Computed values

When In2Al3BN6 in Cm is calculated with GLLB-SC, the calculated min. direct gap is 2.832 eV. When GaAl3O6 in R-3, No. 148 is calculated with HSE06@PBE, the calculated min. direct gap is 6.341 eV. Measurements on GaAl3O6 (alloy, R-3c) find a band gap of 7.88 eV (film, XPS energy-loss onset). We ran DFT-PBE on Ca2NH in P-3m1 (-2% uniaxial strain along [0001]) and found that its calculated min. direct gap is 1.838 eV. We ran DFT-PBEsol on ZnSiS3 in Cc, No. 9 (+3% uniaxial strain along [001]) and found that its calculated min. direct gap is 2.635 eV.